CsCaCuSe2 (Cmme) by PET-OMat-S (machine-learned potential) → formation energy from the elements -1.14 eV per atom
Ba2SnPb3O6 (P1) by BEEF-vdW → formation energy from the elements -1.78 eV per atom
HfNbO4 (I4_1md) by HSE → compression modulus 232 GPa
2H-VSe2 (P63/mmc) by rVV10 → average volume per atom 21.1 Å^3/atom
ReCu4In (F-43m), on the lattice of MnCu4In by GGA-PBEsol → lowest q = 0 optical phonon frequency ν_opt (minus sign if imaginary) 68.13 1/cm
W2Ta (Cmmm) by BLYP → DOS near EF (about ±0.2 eV) 0.435 states/eV per atom
MoCd4 (Im-3m), in the MoIn4 lattice by WC → net magnetic moment μ 0.42 μ_B/atom
sulvanite Cu3NbTe4 by r²SCAN → length of lattice vector a 5.962 Å, ρ 6.220 g/cm³, mean distance to the closest neighbouring atom 2.611 Å [expt.: a = 5.923 Å (powder)]
Ir2NiSi6 (P-3m1) by mBEEF → average volume per atom 14.3 Å^3/atom
NbSi (Pnma) by r2SCAN-L → average volume per atom 15.4 Å^3/atom
ScPt2Al (P63/mmc) by PET-OMat-S (machine-learned potential) → lowest q = 0 optical phonon frequency ν_opt (minus sign if imaginary) 59.60 1/cm
BeAg2SnTe2Se2 (C2) by HSE → mean nearest-neighbour (NN) separation for selenium 2.237 Å, mean nearest-neighbour (NN) separation for tellurium 2.454 Å
Mg2LaCdP3 (P6_3/mmc), in the Mg2LaZnP3 lattice by HSE → computed smallest direct gap 1.750 eV
AlBP2 (Pmn2_1), uniaxial strain ∥ [100]: +0.75% by LDA → computed smallest direct gap 0.582 eV
Si7C (I-42m), external pressure of 10 GPa by r²SCAN (remark: without LO-TO splitting) → ω_max(Γ) 768 1/cm
IrAg2In3 (P2/m) by LAK → DOS near EF (about ±0.2 eV) 0.380 states/eV per atom